{"formula": "GeBiInTe4", "case": "sheet", "xc": "DFT-PBEsol", "remark": "doubtful", "ionization potential [eV]": 5.30}
{"formula": "WCrO6", "sg": "Pmma, #51", "xc": "MACE-MPA-0 (machine-learned potential)", "volume [Å³ per atom]": 15.3}
{"formula": "HgSiO3", "sg": "C2/m, #12", "xc": "DFT-PBEsol", "volume [Å³ per atom]": 11.7}
{"formula": "Cd2AsI", "sg": "R-3m", "xc": "DFT-r2SCAN", "density of states within about 0.2 eV of the Fermi level [states/eV per atom]": 0.206, "mean Fermi velocity [10⁵ m/s]": 5.468}
{"formula": "cubic double perovskite Ba2YNbO6", "case": "(001)-plane biaxial strain: +1.5%, cell clamped out of plane", "xc": "HSE06@PBE", "calculated smallest direct gap [eV]": 4.777, "lab value": "unstrained Ba2YNbO6 (Fm-3m): band gap = 3.8 eV (powder, diffuse reflectance)"}
{"formula": "A15 V3Co", "xc": "DFT-PBEsol", "remark": "doubtful", "density of states within about 0.2 eV of the Fermi level [states/eV per atom]": 0.750}
{"formula": "PbHfNSb", "sg": "P3m1", "xc": "PET-OMat-S (machine-learned potential)", "elastic constant C11 [GPa]": 113.7, "elastic constant C12 [GPa]": 74.58, "elastic constant C13 [GPa]": 27.34, "elastic constant C33 [GPa]": 86.68, "elastic constant C44 [GPa]": 0.52}
{"formula": "MnFe10Cu4Ge5", "sg": "R-3m, #166", "xc": "DFT-PBE", "lattice constant a [Å]": 4.077, "lattice constant c [Å]": 49.83}
{"formula": "SiO2", "sg": "P6_222, #180", "case": "[1-100], [11-20] shear strain component = +1.5%", "xc": "HSE06@PBE", "calculated band gap [eV]": 7.49, "lab value": "unstrained SiO2 (phase not stated): band gap = 9.0 eV (indirect)"}
{"formula": "FePtNi", "sg": "P3m1, #156", "xc": "DFT-PBE", "density of states within about 0.2 eV of the Fermi level [states/eV per atom]": 0.899, "mean Fermi velocity [10⁵ m/s]": 3.902, "spin polarisation near the Fermi level [%]": -59.43, "largest spin moment on one atom [μB]": 2.847, "Drude plasma energy (mean over directions) [eV]": 6.408, "Drude plasma energy (in the basal plane) [eV]": 6.997}
{"formula": "PdNiGe2", "sg": "Pmn2_1, #31", "case": "ε_biax = +0.75% in the (001) plane", "xc": "DFT-PBEsol", "density of states within about 0.2 eV of the Fermi level [states/eV per atom]": 0.269, "energy relative to the unstrained cell [meV/atom]": 1.067, "mean in-plane stress, positive in tension [GPa]": 1.590}
{"formula": "SnZrGe2Si2N8", "sg": "Pm, #6", "case": "ε_biax = -3% in the (010) plane", "xc": "DFT-PBE", "lattice constant a [Å]": 8.020, "lattice constant b [Å]": 3.189, "lattice constant c [Å]": 8.057, "density [g/cm³]": 4.854, "mean distance to the nearest neighbour [Å]": 1.814, "shortest distance from Sn to its first shell of neighbours [Å]": 1.995}
{"formula": "ordered Hf0.5Ti0.5O2", "sg": "I-4m2, #119", "case": "ε_biax = +2.4% in the (001) plane", "xc": "MACE-MPA-0 (machine-learned potential)", "lowest optical phonon at the zone centre (negative if imaginary) [cm⁻¹]": -215.0}
{"formula": "Mn3Ga", "sg": "Pm-3n, #223", "case": "uniaxially strained by -0.5% along [111]", "xc": "PET-OMat-S (machine-learned potential)", "volume [Å³ per atom]": 11.6}
{"formula": "ordered SnS1.75Se0.25", "sg": "Pm, #6", "case": "uniaxially strained by -1.5% along [100]", "xc": "HSE06@PBE", "calculated smallest direct gap [eV]": 1.497}
{"formula": "LaNi6Sn6", "sg": "P6/mmm, #191", "xc": "DFT-PBE", "net magnetic moment [μB per atom]": 0.00}